Relaxed structures from a DFT study of Te on Se's site in As2Se3 (P21/c)

They can include metastable forms and reference structures, such as a clean host or a free molecule. Learned potentials proposed many of the starting structures, and made any amorphous part.

A periodic cell (As24Se35Te), relaxed in r2SCAN+rVV10:
60
Lattice="0 9.9959 0 0.1042 0 12.0943 12.9675 0 0.0064" pbc="T T T"
As 8.111 6.761 0.127
As 3.829 6.757 0.157
As 12.456 6.757 0.188
Se 0.154 8.813 1.2
Se 4.485 8.816 1.18
Se 8.775 8.819 1.153
Se 1.927 2.018 1.471
Se 6.229 2.02 1.472
Se 10.544 1.993 1.451
Se 2.307 5.921 1.876
Se 6.615 5.914 1.86
Se 10.919 5.923 1.884
As 1.721 8.041 2.874
As 6.042 8.035 2.862
As 10.322 8.051 2.851
As 0.507 3.026 3.187
As 4.822 3.04 3.191
As 9.115 2.982 3.157
Se 4.236 0.921 4.195
Se 8.527 0.88 4.19
Se 12.883 0.907 4.199
Se 0.294 7.031 4.589
Se 4.624 7.024 4.576
Se 8.908 7.052 4.569
Se 10.696 3.787 4.796
Se 2.056 3.813 4.872
Se 6.39 3.811 4.866
As 2.725 1.762 5.914
As 7.032 1.755 5.91
As 11.346 1.754 5.89
As 1.707 8.241 6.194
As 6.029 8.247 6.176
As 10.312 8.302 6.164
Te 11.046 6.035 7.197
Se 2.364 6.191 7.246
Se 6.7 6.196 7.218
Se 4.131 2.979 7.519
Se 8.45 2.967 7.511
Se 12.756 2.953 7.515
Se 0.208 9.089 7.918
Se 4.525 9.087 7.902
Se 8.808 9.118 7.897
As 3.944 6.973 8.914
As 8.249 6.992 8.898
As 12.69 6.984 9.011
As 2.729 1.963 9.241
As 7.034 1.964 9.232
As 11.357 1.95 9.255
Se 2.14 4.083 10.239
Se 6.461 4.088 10.231
Se 10.785 4.075 10.248
Se 2.551 7.993 10.641
Se 6.82 7.993 10.621
Se 11.18 7.966 10.659
Se 4.29 1.188 10.922
Se 8.589 1.183 10.914
Se 12.935 1.183 10.926
As 0.629 3.239 11.958
As 4.947 3.247 11.951
As 9.256 3.234 11.952

A periodic cell (As24Se35Te, charge +2), relaxed in r2SCAN+rVV10 with forces of up to 0.14 eV/Å left:
60
Lattice="0 9.9959 0 0.1042 0 12.0943 12.9675 0 0.0064" pbc="T T T"
As 3.776 6.643 0.057
As 8.076 6.745 0.166
As 12.448 6.687 0.225
Se 8.734 8.832 1.127
Se 0.244 8.745 1.237
Se 6.271 1.939 1.448
Se 1.936 1.974 1.445
Se 10.578 2.013 1.421
Se 4.03 8.733 1.385
Se 2.304 5.721 1.782
Se 6.512 5.941 1.864
Se 10.863 5.945 1.899
As 1.99 7.938 2.665
As 10.282 8.104 2.831
As 5.954 8.029 2.901
As 9.147 3.005 3.126
As 0.518 2.971 3.164
As 4.842 2.96 3.152
Se 4.262 0.868 4.212
Se 8.561 0.907 4.158
Se 12.889 0.877 4.202
Se 4.636 7 4.628
Se 8.834 7.145 4.565
Se 2.088 3.798 4.817
Se 6.387 3.8 4.817
Se 10.724 3.796 4.781
Se 12.826 6.837 5.119
As 2.735 1.778 5.91
As 7.071 1.782 5.889
As 11.387 1.784 5.894
As 1.587 8.218 6.231
As 6.012 8.294 6.215
As 10.132 8.498 6.163
Te 11.249 6.238 7.072
Se 2.387 6.178 7.235
Se 6.617 6.192 7.221
Se 4.158 2.988 7.5
Se 8.479 3.016 7.471
Se 12.822 3.019 7.476
Se 4.455 9.104 7.889
Se 8.703 9.128 7.977
Se 0.334 9.211 8.029
As 3.974 6.95 8.871
As 8.131 6.968 8.917
As 12.886 7.106 9.098
As 2.766 1.983 9.237
As 7.091 1.997 9.203
As 11.395 2.024 9.216
Se 6.508 4.091 10.237
Se 10.855 4.146 10.218
Se 2.202 4.093 10.257
Se 2.522 7.954 10.618
Se 6.757 7.964 10.672
Se 11.236 7.956 10.668
Se 8.692 1.213 10.845
Se 4.346 1.183 10.898
Se 12.937 1.2 10.898
As 0.654 3.225 11.948
As 9.298 3.255 11.911
As 5.006 3.212 11.954

A periodic cell (As24Se35Te, charge -2), relaxed in r2SCAN+rVV10 with forces of up to 0.11 eV/Å left:
60
Lattice="0 9.9959 0 0.1042 0 12.0943 12.9675 0 0.0064" pbc="T T T"
As 12.227 6.75 0.112
As 3.707 6.807 0.135
As 8.006 6.76 0.156
Se 4.354 8.828 1.233
Se 12.938 8.785 1.198
Se 8.62 8.787 1.255
Se 2.009 2.006 1.463
Se 6.339 1.978 1.482
Se 10.709 1.963 1.47
Se 2.172 5.893 1.808
Se 6.454 5.88 1.848
Se 10.737 5.789 1.885
As 1.555 8.001 2.817
As 10.155 7.893 2.915
As 5.918 7.988 2.893
As 4.97 3.003 3.224
As 0.563 3.072 3.162
As 9.347 3.074 3.17
Se 0.06 0.906 4.216
Se 4.293 0.905 4.209
Se 8.852 0.814 4.376
Se 8.743 6.941 4.624
Se 0.165 7.012 4.552
Se 4.511 6.974 4.621
Se 10.936 3.84 4.712
Se 2.149 3.846 4.827
Se 6.575 3.708 4.87
As 7.226 1.621 5.928
As 11.509 1.666 5.93
As 2.771 1.791 5.907
As 10.198 8.306 6.149
As 1.473 8.372 6.143
As 5.957 8.187 6.195
Te 10.852 5.984 7.332
Se 6.575 6.146 7.29
Se 2.104 6.303 7.262
Se 8.569 2.929 7.53
Se 4.223 3.011 7.478
Se 12.939 2.999 7.488
Se 12.769 9.236 7.623
Se 4.426 9.084 7.875
Se 8.692 9.068 7.896
As 8.195 6.917 8.931
As 3.744 6.997 8.882
As 12.465 6.994 9.047
As 2.83 1.985 9.206
As 11.538 2.032 9.209
As 7.173 1.951 9.267
Se 2.272 4.086 10.249
Se 6.58 4.071 10.268
Se 10.948 4.132 10.273
Se 2.42 8.047 10.637
Se 6.738 7.985 10.643
Se 10.965 8.01 10.668
Se 0.124 1.184 10.858
Se 4.392 1.168 10.881
Se 8.747 1.16 10.907
As 0.729 3.222 11.953
As 5.048 3.195 11.962
As 9.44 3.192 11.994

A periodic cell (As24Se35Te, charge -1, atomic moments summing to 0.5 μB), relaxed in r2SCAN+rVV10:
60
Lattice="0 9.9959 0 0.1042 0 12.0943 12.9675 0 0.0064" pbc="T T T"
As 8.103 6.733 0.117
As 3.843 6.761 0.154
As 12.425 6.76 0.161
Se 0.149 8.809 1.189
Se 4.497 8.817 1.193
Se 8.762 8.79 1.155
Se 1.909 2.029 1.47
Se 6.24 2.022 1.481
Se 10.556 2.003 1.465
Se 2.312 5.924 1.864
Se 6.613 5.905 1.868
Se 10.899 5.883 1.874
As 1.719 8.045 2.857
As 6.054 8.035 2.877
As 10.308 8.014 2.851
As 0.478 3.025 3.188
As 4.85 3.043 3.207
As 9.123 3.016 3.16
Se 4.25 0.913 4.209
Se 8.575 0.852 4.248
Se 12.865 0.894 4.2
Se 0.298 7.043 4.576
Se 4.641 7.029 4.593
Se 8.894 7.05 4.577
Se 10.699 3.814 4.774
Se 2.038 3.801 4.87
Se 6.429 3.808 4.858
As 7.066 1.725 5.914
As 11.324 1.738 5.889
As 2.727 1.756 5.914
As 6.059 8.25 6.188
As 1.688 8.274 6.185
As 10.285 8.349 6.161
Te 11.011 6.04 7.211
Se 2.356 6.222 7.229
Se 6.704 6.175 7.237
Se 12.759 2.946 7.493
Se 4.12 2.994 7.512
Se 8.466 2.982 7.506
Se 0.165 9.137 7.867
Se 4.539 9.104 7.901
Se 8.779 9.142 7.874
As 3.95 6.983 8.896
As 8.262 6.962 8.895
As 12.656 7.005 8.986
As 2.727 1.969 9.237
As 7.049 2.011 9.234
As 11.353 1.979 9.234
Se 2.135 4.088 10.238
Se 6.475 4.135 10.244
Se 10.801 4.113 10.239
Se 2.563 7.994 10.635
Se 6.82 7.971 10.613
Se 11.158 7.982 10.641
Se 4.298 1.203 10.909
Se 8.595 1.213 10.911
Se 12.933 1.202 10.905
As 0.613 3.253 11.954
As 4.962 3.255 11.962
As 9.289 3.254 11.967

A periodic cell (As24Se35Te, charge +1, atomic moments summing to 0.7 μB), relaxed in r2SCAN+rVV10:
60
Lattice="0 9.9959 0 0.1042 0 12.0943 12.9675 0 0.0064" pbc="T T T"
As 3.742 6.729 0.181
As 8.088 6.723 0.162
As 12.421 6.739 0.209
Se 0.08 8.81 1.236
Se 4.354 8.797 1.225
Se 8.737 8.801 1.154
Se 1.968 2.011 1.441
Se 6.278 2.007 1.449
Se 10.58 2.004 1.439
Se 2.209 5.89 1.89
Se 6.557 5.926 1.883
Se 10.874 5.914 1.896
As 1.64 8.011 2.889
As 5.971 8.045 2.879
As 10.285 8.053 2.857
As 9.149 3.014 3.138
As 0.557 3.019 3.165
As 4.87 3.032 3.167
Se 4.283 0.915 4.178
Se 8.59 0.907 4.164
Se 12.922 0.911 4.194
Se 4.581 7.034 4.604
Se 8.855 7.062 4.575
Se 0.221 7.028 4.663
Se 2.118 3.818 4.836
Se 6.44 3.818 4.832
Se 10.765 3.816 4.768
As 2.78 1.774 5.896
As 7.073 1.763 5.877
As 11.383 1.78 5.872
As 1.678 8.252 6.216
As 5.975 8.261 6.208
As 10.272 8.283 6.164
Se 6.606 6.191 7.238
Te 10.955 5.997 7.307
Se 2.324 6.193 7.261
Se 4.185 2.992 7.495
Se 8.491 2.978 7.473
Se 12.81 2.987 7.483
Se 0.17 9.106 7.932
Se 4.465 9.093 7.932
Se 8.803 9.087 7.917
As 3.892 6.973 8.94
As 8.162 6.969 8.903
As 12.725 7.007 9.041
As 2.786 1.971 9.215
As 7.092 1.969 9.204
As 11.398 1.991 9.232
Se 2.197 4.083 10.228
Se 6.529 4.081 10.223
Se 10.837 4.104 10.253
Se 11.159 7.946 10.664
Se 2.488 7.994 10.668
Se 6.781 7.953 10.66
Se 8.694 1.174 10.848
Se 4.356 1.194 10.891
Se 12.973 1.209 10.892
As 4.998 3.244 11.937
As 9.28 3.218 11.935
As 0.676 3.25 11.945

A periodic cell (As24Se35Te), relaxed in r2SCAN+rVV10:
60
Lattice="0 9.9959 0 0.1042 0 12.0943 12.9675 0 0.0064" pbc="T T T"
As 3.815 6.743 0.133
As 12.437 6.717 0.131
As 8.13 6.757 0.144
Se 0.14 8.77 1.167
Se 4.455 8.803 1.171
Se 8.796 8.814 1.174
Se 1.954 2.064 1.447
Se 6.227 2.026 1.476
Se 10.566 2.016 1.492
Se 2.299 5.879 1.843
Se 6.614 5.916 1.863
Se 10.921 5.899 1.855
As 1.713 7.999 2.843
As 6.022 8.037 2.852
As 10.358 8.028 2.85
As 4.816 3.036 3.196
As 9.15 3.029 3.206
As 0.534 3.091 3.159
Te 12.85 0.756 4.15
Se 4.234 0.913 4.189
Se 8.57 0.919 4.23
Se 0.307 6.991 4.573
Se 4.619 7.026 4.577
Se 8.943 7.032 4.575
Se 2.077 3.818 4.872
Se 6.381 3.818 4.869
Se 10.709 3.82 4.879
As 2.725 1.757 5.909
As 7.034 1.772 5.926
As 11.267 1.785 6.015
As 1.705 8.231 6.177
As 6.022 8.243 6.185
As 10.348 8.236 6.189
Se 2.37 6.178 7.224
Se 6.686 6.189 7.224
Se 11.011 6.182 7.227
Se 4.15 2.978 7.515
Se 8.424 3.001 7.535
Se 12.756 2.981 7.55
Se 0.191 9.079 7.892
Se 4.508 9.083 7.9
Se 8.839 9.078 7.908
As 3.929 6.961 8.899
As 8.244 6.96 8.907
As 12.574 6.961 8.903
As 2.734 1.973 9.229
As 7.037 1.971 9.257
As 11.367 1.975 9.284
Se 2.153 4.099 10.21
Se 6.459 4.09 10.251
Se 10.778 4.095 10.276
Se 2.514 7.958 10.621
Se 6.834 7.972 10.625
Se 11.16 7.968 10.625
Se 4.282 1.197 10.921
Se 8.604 1.196 10.936
Se 12.946 1.206 10.946
As 0.649 3.273 11.945
As 9.256 3.247 11.985
As 4.938 3.251 11.963

A periodic cell (As24Se35Te, charge -2), relaxed in r2SCAN+rVV10 with forces of up to 0.11 eV/Å left:
60
Lattice="0 9.9959 0 0.1042 0 12.0943 12.9675 0 0.0064" pbc="T T T"
As 3.737 6.752 0.119
As 7.95 6.753 0.074
As 12.351 6.754 0.093
Se 0.074 8.767 1.183
Se 4.337 8.776 1.233
Se 8.65 8.788 1.162
Se 2.046 1.992 1.461
Se 6.376 1.995 1.488
Se 10.623 2.01 1.475
Se 2.2 5.837 1.798
Se 6.466 5.805 1.842
Se 10.829 5.867 1.79
As 1.638 7.927 2.848
As 10.224 7.982 2.793
As 5.885 7.904 2.892
As 0.674 3.035 3.199
As 5.021 3.106 3.19
As 9.175 3.072 3.178
Te 12.891 0.741 4.199
Se 8.672 0.923 4.253
Se 4.57 0.82 4.411
Se 8.829 7.008 4.535
Se 0.24 6.918 4.594
Se 4.483 6.931 4.604
Se 6.593 3.872 4.759
Se 10.769 3.855 4.826
Se 2.26 3.711 4.871
As 2.918 1.63 5.937
As 7.151 1.708 5.96
As 11.296 1.833 6.01
As 5.93 8.277 6.144
As 10.146 8.354 6.131
As 1.675 8.168 6.164
Se 10.818 6.282 7.213
Se 2.301 6.134 7.267
Se 6.495 6.12 7.326
Se 4.25 2.972 7.534
Se 12.824 3.015 7.522
Se 8.566 3.071 7.506
Se 8.496 9.187 7.643
Se 0.142 9.064 7.853
Se 4.411 9.065 7.86
As 3.899 6.919 8.915
As 8.059 6.882 8.909
As 12.428 6.976 8.855
As 7.17 2.079 9.21
As 2.863 1.979 9.268
As 11.45 1.996 9.259
Se 2.245 4.092 10.256
Se 10.89 4.098 10.289
Se 6.6 4.178 10.259
Se 2.449 7.972 10.615
Se 6.693 7.994 10.6
Se 11.063 8.004 10.598
Se 4.428 1.188 10.919
Se 8.718 1.206 10.865
Se 13.035 1.171 10.902
As 0.737 3.201 11.966
As 5.108 3.229 12.01
As 9.334 3.231 11.974

A periodic cell (As24Se35Te), relaxed in r2SCAN+rVV10:
60
Lattice="0 9.9959 0 0.1042 0 12.0943 12.9675 0 0.0064" pbc="T T T"
As 3.836 6.746 0.116
As 8.125 6.756 0.142
As 12.447 6.757 0.131
Se 0.148 8.823 1.12
Se 4.485 8.803 1.156
Se 8.775 8.814 1.169
Se 1.912 2.03 1.477
Se 6.239 2.027 1.472
Se 10.562 2.033 1.472
Se 2.297 5.92 1.818
Se 6.616 5.906 1.863
Se 10.945 5.928 1.871
As 1.711 8.041 2.788
As 6.032 8.031 2.849
As 10.363 8.064 2.848
As 0.505 3.033 3.207
As 4.824 3.028 3.194
As 9.145 3.03 3.193
Se 4.251 0.903 4.191
Se 8.559 0.913 4.194
Se 12.881 0.905 4.203
Te 0.14 6.857 4.562
Se 4.611 7.033 4.567
Se 8.971 7.05 4.58
Se 2.061 3.797 4.894
Se 6.385 3.81 4.869
Se 10.706 3.799 4.878
As 2.738 1.731 5.912
As 11.372 1.745 5.921
As 7.048 1.759 5.913
As 1.699 8.243 6.235
As 6.03 8.239 6.167
As 10.367 8.252 6.203
Se 2.382 6.192 7.246
Se 6.684 6.186 7.211
Se 11.014 6.185 7.246
Se 4.134 2.966 7.517
Se 8.453 2.974 7.521
Se 12.778 2.968 7.521
Se 4.529 9.086 7.894
Se 8.822 9.077 7.907
Se 0.194 9.087 7.951
As 3.97 6.97 8.908
As 8.232 6.96 8.903
As 12.567 6.962 8.933
As 2.726 1.963 9.242
As 7.045 1.964 9.243
As 11.366 1.969 9.245
Se 2.144 4.086 10.236
Se 6.465 4.088 10.236
Se 10.78 4.091 10.236
Se 2.537 7.967 10.614
Se 6.826 7.97 10.622
Se 11.134 7.967 10.63
Se 4.286 1.188 10.924
Se 8.611 1.19 10.921
Se 12.93 1.197 10.923
As 0.626 3.25 11.954
As 4.948 3.245 11.954
As 9.263 3.247 11.954

A periodic cell (As24Se35Te, charge +2), relaxed in r2SCAN+rVV10 with forces of up to 0.12 eV/Å left:
60
Lattice="0 9.9959 0 0.1042 0 12.0943 12.9675 0 0.0064" pbc="T T T"
As 3.737 6.666 0.051
As 12.384 6.678 0.137
As 8.036 6.735 0.165
Se 8.685 8.817 1.133
Se 0.174 8.733 1.176
Se 10.616 1.998 1.45
Se 3.933 8.742 1.433
Se 6.3 1.928 1.464
Se 1.942 1.964 1.454
Se 2.243 5.689 1.727
Se 10.821 5.935 1.845
Se 6.46 5.958 1.872
As 1.851 7.864 2.639
As 10.256 8.09 2.813
As 5.888 8.049 2.891
As 0.55 2.979 3.183
As 4.88 2.96 3.168
As 9.194 3.012 3.151
Se 4.299 0.869 4.226
Se 8.605 0.916 4.186
Se 12.927 0.889 4.218
Se 4.596 7.011 4.638
Se 8.842 7.11 4.575
Se 2.133 3.79 4.834
Se 6.431 3.797 4.825
Se 10.739 3.81 4.835
Te 12.85 6.851 4.998
As 2.779 1.772 5.928
As 7.107 1.786 5.913
As 11.435 1.798 5.926
As 10.148 8.468 6.145
As 6.003 8.278 6.22
As 1.716 8.32 6.273
Se 11.205 6.385 7.032
Se 2.401 6.218 7.231
Se 6.593 6.169 7.22
Se 4.187 2.997 7.519
Se 8.507 3.023 7.497
Se 12.845 3.055 7.497
Se 4.482 9.107 7.927
Se 8.73 9.075 7.983
Se 0.319 9.232 8.022
As 3.987 6.947 8.892
As 8.121 6.919 8.915
As 12.754 7.106 8.967
As 2.793 1.975 9.249
As 7.127 1.984 9.223
As 11.43 2.032 9.218
Se 10.857 4.141 10.225
Se 2.225 4.083 10.266
Se 6.528 4.076 10.256
Se 2.475 7.936 10.598
Se 11.166 7.965 10.597
Se 6.752 7.967 10.654
Se 4.369 1.166 10.916
Se 8.723 1.194 10.863
Se 12.968 1.199 10.901
As 9.333 3.236 11.933
As 0.665 3.222 11.956
As 5.029 3.195 11.972

A periodic cell (As24Se35Te, charge -2), relaxed in r2SCAN+rVV10:
60
Lattice="0 9.9959 0 0.1042 0 12.0943 12.9675 0 0.0064" pbc="T T T"
As 7.948 6.738 0.081
As 3.774 6.774 0.111
As 12.336 6.813 0.09
Se 0.051 8.839 1.151
Se 4.379 8.792 1.23
Se 8.612 8.785 1.155
Se 2.016 1.973 1.478
Se 6.396 1.984 1.483
Se 10.649 2.015 1.468
Se 2.201 5.909 1.778
Se 10.822 5.919 1.796
Se 6.473 5.82 1.87
As 1.63 8.008 2.797
As 10.199 8.033 2.806
As 5.896 7.924 2.919
As 0.641 2.997 3.216
As 5.061 3.074 3.215
As 9.187 3.071 3.163
Se 8.714 0.899 4.243
Se 12.942 0.894 4.213
Se 4.534 0.854 4.346
Se 8.83 7.038 4.549
Te 0.071 6.859 4.592
Se 4.476 6.96 4.623
Se 10.774 3.839 4.818
Se 6.644 3.865 4.77
Se 2.232 3.723 4.874
As 2.929 1.667 5.93
As 11.407 1.785 5.901
As 7.224 1.69 5.956
As 1.653 8.239 6.237
As 5.981 8.263 6.162
As 10.118 8.415 6.152
Se 10.787 6.306 7.24
Se 6.525 6.117 7.305
Se 2.306 6.192 7.279
Se 4.263 2.992 7.521
Se 12.861 3.015 7.468
Se 8.621 3.063 7.483
Se 8.462 9.241 7.618
Se 0.116 9.122 7.912
Se 4.466 9.097 7.877
As 8.072 6.844 8.92
As 3.928 6.963 8.912
As 12.394 7.003 8.87
As 11.475 2.006 9.204
As 7.213 2.093 9.201
As 2.874 1.984 9.252
Se 2.265 4.086 10.273
Se 10.92 4.106 10.251
Se 6.623 4.186 10.271
Se 2.479 7.99 10.61
Se 6.701 7.966 10.596
Se 11.019 8.028 10.602
Se 4.435 1.18 10.903
Se 8.751 1.21 10.856
Se 13.055 1.187 10.861
As 0.728 3.206 11.963
As 5.121 3.21 12
As 9.382 3.235 11.956

A periodic cell (As24Se35Te, charge -3, atomic moments summing to 0.5 μB), relaxed in r2SCAN+rVV10 with forces of up to 0.10 eV/Å left:
60
Lattice="0 9.9959 0 0.1042 0 12.0943 12.9675 0 0.0064" pbc="T T T"
As 7.944 6.749 0.09
As 3.734 6.774 0.103
As 12.306 6.791 0.087
Se 0.031 8.817 1.153
Se 4.361 8.788 1.231
Se 8.611 8.79 1.18
Se 2.025 1.982 1.479
Se 6.417 1.988 1.481
Se 10.684 2.007 1.468
Se 2.173 5.87 1.779
Se 10.794 5.879 1.803
Se 6.46 5.799 1.854
As 1.597 7.971 2.799
As 10.193 8.001 2.828
As 5.878 7.9 2.907
As 0.659 3.018 3.221
As 5.073 3.088 3.204
As 9.239 3.079 3.161
Se 8.762 0.871 4.298
Se 12.972 0.868 4.255
Se 4.567 0.832 4.389
Te 0.043 6.849 4.613
Se 4.457 6.945 4.61
Se 8.822 7.012 4.571
Se 2.269 3.732 4.839
Se 6.658 3.849 4.766
Se 10.812 3.839 4.799
As 2.94 1.652 5.939
As 11.435 1.744 5.905
As 7.238 1.681 5.966
As 5.932 8.286 6.139
As 10.118 8.41 6.147
As 1.609 8.29 6.225
Se 6.493 6.14 7.307
Se 2.259 6.209 7.288
Se 10.772 6.267 7.274
Se 12.895 3.03 7.443
Se 4.272 3.017 7.506
Se 8.637 3.073 7.485
Se 8.447 9.206 7.638
Se 4.425 9.11 7.839
Se 13.033 9.146 7.873
As 3.887 6.945 8.905
As 8.055 6.852 8.918
As 12.373 6.967 8.879
As 2.886 2.028 9.245
As 7.228 2.107 9.199
As 11.505 2.065 9.188
Se 10.949 4.164 10.241
Se 2.29 4.134 10.273
Se 6.639 4.198 10.273
Se 2.454 7.996 10.605
Se 6.685 7.973 10.604
Se 11.003 8.011 10.608
Se 0.102 1.21 10.839
Se 8.771 1.218 10.841
Se 4.452 1.2 10.888
As 0.753 3.219 11.967
As 5.142 3.219 12.006
As 9.426 3.233 11.964

A periodic cell (As24Se35Te, charge -1, atomic moments summing to 0.5 μB), relaxed in r2SCAN+rVV10:
60
Lattice="0 9.9959 0 0.1042 0 12.0943 12.9675 0 0.0064" pbc="T T T"
As 3.847 6.748 0.093
As 8.134 6.742 0.132
As 12.393 6.75 0.097
Se 0.143 8.796 1.112
Se 4.489 8.788 1.171
Se 8.762 8.794 1.185
Se 1.911 2.032 1.485
Se 6.253 2.013 1.486
Se 10.594 2.04 1.495
Se 2.303 5.89 1.782
Se 6.625 5.897 1.859
Se 10.9 5.889 1.857
As 1.687 7.99 2.78
As 6.044 8.018 2.858
As 10.347 8.029 2.866
As 0.491 3.034 3.214
As 4.848 3.01 3.215
As 9.183 3.054 3.209
Se 4.253 0.885 4.203
Se 12.882 0.877 4.226
Se 8.638 0.881 4.265
Te 0.113 6.849 4.566
Se 4.626 7.015 4.576
Se 8.96 7.041 4.604
Se 2.065 3.774 4.889
Se 6.418 3.777 4.883
Se 10.735 3.832 4.857
As 2.739 1.715 5.928
As 7.102 1.72 5.932
As 11.38 1.728 5.927
As 6.046 8.241 6.16
As 1.647 8.278 6.219
As 10.358 8.288 6.211
Se 2.352 6.221 7.238
Se 6.698 6.186 7.215
Se 10.982 6.161 7.276
Se 4.133 2.972 7.516
Se 8.481 2.988 7.528
Se 12.8 2.992 7.503
Se 0.127 9.138 7.882
Se 4.536 9.104 7.875
Se 8.821 9.112 7.9
As 3.956 6.988 8.879
As 8.254 6.954 8.893
As 12.533 6.954 8.916
As 2.728 1.971 9.245
As 11.385 2.033 9.233
As 7.08 1.995 9.26
Se 2.162 4.095 10.247
Se 10.816 4.159 10.242
Se 6.48 4.112 10.256
Se 2.542 7.979 10.602
Se 6.838 7.963 10.611
Se 11.107 7.981 10.608
Se 4.298 1.194 10.92
Se 8.643 1.22 10.931
Se 12.938 1.229 10.914
As 4.964 3.242 11.971
As 0.635 3.271 11.968
As 9.318 3.27 11.985

A periodic cell (As24Se35Te, charge +1, atomic moments summing to 0.7 μB), relaxed in r2SCAN+rVV10:
60
Lattice="0 9.9959 0 0.1042 0 12.0943 12.9675 0 0.0064" pbc="T T T"
As 3.771 6.716 0.123
As 12.389 6.733 0.143
As 8.068 6.734 0.166
Se 0.084 8.792 1.179
Se 4.331 8.778 1.223
Se 8.685 8.803 1.191
Se 1.969 2.021 1.447
Se 6.302 2.014 1.446
Se 10.624 2.027 1.452
Se 2.227 5.858 1.811
Se 6.535 5.915 1.881
Se 10.855 5.933 1.866
As 1.669 7.973 2.799
As 5.945 8.033 2.874
As 10.285 8.068 2.862
As 0.561 3.013 3.184
As 4.887 3.016 3.174
As 9.197 3.024 3.168
Se 4.304 0.898 4.181
Se 8.623 0.913 4.183
Se 12.935 0.895 4.193
Te 0.071 6.878 4.64
Se 4.546 7.03 4.607
Se 8.897 7.065 4.613
Se 6.453 3.804 4.84
Se 2.137 3.786 4.851
Se 10.762 3.797 4.851
As 2.796 1.732 5.906
As 7.108 1.759 5.9
As 11.435 1.753 5.912
As 5.961 8.258 6.196
As 10.281 8.29 6.227
As 1.653 8.273 6.262
Se 6.583 6.19 7.245
Se 2.331 6.207 7.261
Se 10.964 6.215 7.265
Se 4.194 2.976 7.495
Se 8.517 2.989 7.488
Se 12.849 2.991 7.494
Se 4.463 9.118 7.918
Se 8.746 9.09 7.939
Se 0.155 9.124 7.978
As 3.916 6.989 8.916
As 8.15 6.959 8.912
As 12.541 6.992 8.944
As 2.793 1.971 9.23
As 7.122 1.981 9.227
As 11.44 1.992 9.231
Se 2.216 4.091 10.23
Se 6.54 4.093 10.237
Se 10.853 4.108 10.234
Se 2.469 7.955 10.643
Se 6.764 7.956 10.657
Se 11.089 7.963 10.651
Se 4.382 1.19 10.887
Se 8.714 1.192 10.873
Se 13.015 1.203 10.891
As 5.009 3.245 11.942
As 9.328 3.248 11.939
As 0.681 3.257 11.938

A periodic cell (As24Se35Te, charge +2), relaxed in r2SCAN+rVV10 with forces of up to 0.14 eV/Å left:
60
Lattice="0 9.9959 0 0.1042 0 12.0943 12.9675 0 0.0064" pbc="T T T"
As 3.792 6.639 0.016
As 8.124 6.765 0.142
As 12.495 6.725 0.165
Se 8.752 8.857 1.106
Se 0.286 8.786 1.195
Se 4.105 8.747 1.332
Se 1.925 2.03 1.457
Se 6.273 1.962 1.459
Se 10.598 2.057 1.451
Se 2.332 5.755 1.76
Se 10.905 5.982 1.843
Se 6.57 5.959 1.852
As 2.044 7.987 2.61
As 10.321 8.139 2.795
As 6 8.047 2.873
As 0.52 3.026 3.184
As 4.844 2.977 3.164
As 9.163 3.047 3.157
Se 4.262 0.878 4.207
Se 8.587 0.939 4.181
Se 12.883 0.935 4.214
Se 4.668 7.031 4.603
Se 8.906 7.176 4.565
Se 2.107 3.825 4.835
Se 6.387 3.812 4.829
Se 10.696 3.862 4.844
Te 12.852 6.85 5.007
As 2.749 1.796 5.91
As 7.082 1.8 5.906
As 11.401 1.846 5.925
As 6.052 8.317 6.193
As 1.741 8.352 6.24
As 10.204 8.521 6.154
Se 11.278 6.445 7.046
Se 6.636 6.209 7.2
Se 2.451 6.256 7.196
Se 4.161 3.02 7.503
Se 8.474 3.043 7.492
Se 12.819 3.095 7.496
Se 4.519 9.138 7.893
Se 8.755 9.127 7.975
Se 0.401 9.289 8.02
As 4.046 6.976 8.853
As 8.159 6.967 8.898
As 12.875 7.163 8.987
As 2.754 2.03 9.236
As 7.094 2.017 9.224
As 11.403 2.072 9.217
Se 6.501 4.114 10.247
Se 10.837 4.179 10.231
Se 2.203 4.142 10.259
Se 2.524 7.948 10.579
Se 11.281 8.003 10.611
Se 6.787 7.974 10.652
Se 4.322 1.214 10.903
Se 8.695 1.239 10.866
Se 12.944 1.253 10.906
As 9.306 3.285 11.934
As 5.005 3.233 11.966
As 0.646 3.28 11.952

A periodic cell (As24Se35Te, charge -2), relaxed in r2SCAN+rVV10:
60
Lattice="0 9.9959 0 0.1042 0 12.0943 12.9675 0 0.0064" pbc="T T T"
As 3.753 6.824 0.107
As 8.028 6.779 0.141
As 12.273 6.811 0.08
Se 0.009 8.849 1.132
Se 4.394 8.843 1.211
Se 8.637 8.818 1.222
Se 1.98 2.036 1.478
Se 6.355 2.001 1.491
Se 10.727 2.054 1.488
Se 2.208 5.926 1.776
Se 10.778 5.858 1.819
Se 6.493 5.911 1.85
As 1.582 8.031 2.764
As 5.946 8.018 2.885
As 10.197 7.966 2.877
As 5.004 3.022 3.249
As 0.554 3.062 3.202
As 9.297 3.133 3.151
Se 4.34 0.908 4.226
Se 12.95 0.92 4.219
Se 8.936 0.762 4.509
Te 0.047 6.867 4.564
Se 4.542 7.005 4.608
Se 8.816 6.977 4.605
Se 10.827 3.863 4.778
Se 6.627 3.71 4.874
Se 2.161 3.811 4.859
As 11.422 1.727 5.931
As 2.812 1.765 5.925
As 7.28 1.627 5.98
As 6.014 8.215 6.172
As 1.526 8.352 6.216
As 10.19 8.357 6.153
Se 6.616 6.16 7.261
Se 10.783 6.156 7.334
Se 2.233 6.302 7.261
Se 4.229 3.013 7.502
Se 12.923 3.062 7.458
Se 8.583 3.01 7.564
Se 12.876 9.175 7.801
Se 4.501 9.113 7.875
Se 8.674 9.094 7.87
As 8.195 6.924 8.931
As 12.352 6.945 8.904
As 3.862 7.025 8.888
As 2.818 2.024 9.237
As 11.519 2.119 9.18
As 7.197 2.028 9.302
Se 10.945 4.224 10.221
Se 2.274 4.132 10.271
Se 6.559 4.138 10.298
Se 2.463 8.05 10.601
Se 6.759 8 10.629
Se 10.979 8.028 10.612
Se 13.06 1.243 10.85
Se 4.383 1.2 10.905
Se 8.777 1.254 10.94
As 5.049 3.223 11.992
As 0.708 3.263 11.954
As 9.479 3.297 12.017
